DFT results

When ZrW2O8 [P-1] is calculated with r2SCAN+rVV10, the volume is 12.7 Å³ per atom. In experiments on ZrW2O8 (P213), the volume is 17.44 Å³/atom (diffraction).
When the (001) surface of La4YON4 [C2/m] is calculated with PBEsol, the surface energy is 0.89 J/m².
When InAl(BO3)2 [R32] is calculated with r2SCAN, the volume is 9.2 Å³ per atom.
We ran r2SCAN+rVV10 on Cs2As6Te [P-1] and found that its magnetic moment is 0.00 μB per atom.
We ran HSE06 on PrErO3 [Pnma] (remark: 4f levels left out) and found that its computed least direct gap is 6.31 eV and its computed band gap with spin-orbit coupling is 6.27 eV.
We ran r2SCAN+U on SrV2As2O8 [P4bm] and found that its computed band gap is 2.24 eV.
When Sc12Hf11WN24 [P-3m1] is calculated with r2SCAN, the formation energy is -2.03 eV per atom.
We ran r2SCAN on a (001)-oriented surface of Ba4IrO7 [P-1] (on: anion) and found that its adsorption energy of H on an anion is -1.66 eV.
When Zn17Hf18N36 [P3m1] is calculated with r2SCAN, the formation energy is -1.13 eV per atom.
When NaTi2TaC2O2 [R-3m] is calculated with r2SCAN, the density is 6.94 g/cm³, the energy above competing phases is -4 meV/atom, the cohesive energy is 6.74 eV/atom and the states at Fermi level is 0.18 per eV per atom.
We ran r2SCAN+rVV10 on a (101)-oriented surface of Rh4GeSbAs2 [Pm] and found that its surface energy is 1.49 J/m².
We ran HSE06 on Rb2MgSnO4 [I-4] and found that its computed least direct gap is 4.36 eV, its density is 4.27 g/cm³ and its energy above competing phases is 35 meV/atom.
When Gd6O(CO3)6(OH)4 [P3] is calculated with HSE06, the computed band gap is 5.85 eV.
We ran HSE06 on inverse spinel CuGa2O4 [Imma] (remark: the magnetic order is undecided) and found that its largest atomic moment is 0.76 μB, its magnetisation is 0.00 T and its lead of parallel spins over the best other order is 0.0 meV per magnetic atom.
When CsRuIrGeAs [Imm2] is calculated with r2SCAN, the formation energy is -0.39 eV per atom.
We ran an optimally tuned hybrid (PBE-based, with a spin-orbit correction) on Cu2ZnSnSeS3 [P1] and found that its computed excess of the least direct gap over the band gap, by the optimally tuned hybrid is 0.00 eV.
When NaSrPaZrO6 [P21] is calculated with r2SCAN, the hole self-trapping energy is 0.49 eV and the depth of the self-trapped hole's level is 1.49 eV.
When Lu3TaV7SiO24 [P1] is calculated with HSE06, the computed band gap is 2.58 eV.
We ran RPBE on a (0001)-oriented surface of Ni3InSnS2 [R-3m] (remark: on (0001), next to Ni) and found that its barrier to splitting gaseous H2 in RPBE is 0.96 eV, its transition-state energy for splitting H2 in RPBE is 0.96 eV and its energy of H2's fragments side by side in RPBE is 0.70 eV.
When PtZn3 [Pmmn] is calculated with r2SCAN, the shear modulus is 47 GPa and the Young's modulus is 127 GPa.
We ran r2SCAN on a (001)-oriented surface of CaPtSn2 [Immm] and found that its surface energy is 0.75 J/m².
We ran r2SCAN+rVV10 on a (10-1)-oriented surface of TlGaI4 [P21/c] and found that its surface energy is 0.19 J/m².
When NaLiSrZnAs2 [P3m1] is calculated with r2SCAN+rVV10, the magnetic moment is 0.00 μB per atom.
We ran r2SCAN+rVV10 on Bi7Te5 [P-3m1] and found that its computed band gap is 0.00 eV.